crystal, symmetry, method, result, measured
Ca3NiGa3, "C2/m, monoclinic", r2SCAN meta-GGA, mean Bader atomic volume of calcium 15.5 Å3; mean Bader atomic volume of nickel 21.3 Å3; mean Bader atomic volume of gallium 31.0 Å3, -
V3Cr3Mn2, "Pmmm, orthorhombic", r2SCAN meta-GGA, d ln μ/d ln V of the magnetic moment μ 2.21; bulk modulus of elasticity 103 GPa, -
3R-tantalum disulphide, -, r²SCAN+rVV10, B/G 1.62; longitudinal wave velocity 3.78 km/s; transverse wave speed c_T 2.20 km/s; mean sound velocity v_m 2.44 km/s; Debye temp. 269 K; lower limit of lattice thermal conductivity 0.62 W/m-K, "TaS2 (2H, CDW state, P63/mmc): Debye temperature 249 K (single crystal, calorimetric, low-temperature specific heat)"
Ga2AlCrSe6, C2/c, r2SCAN meta-GGA, Ga–Se nearest-neighbor distance 2.38 Å; Al–Se nearest-neighbor distance 2.52 Å; Cr–Se nearest-neighbor distance 2.53 Å, -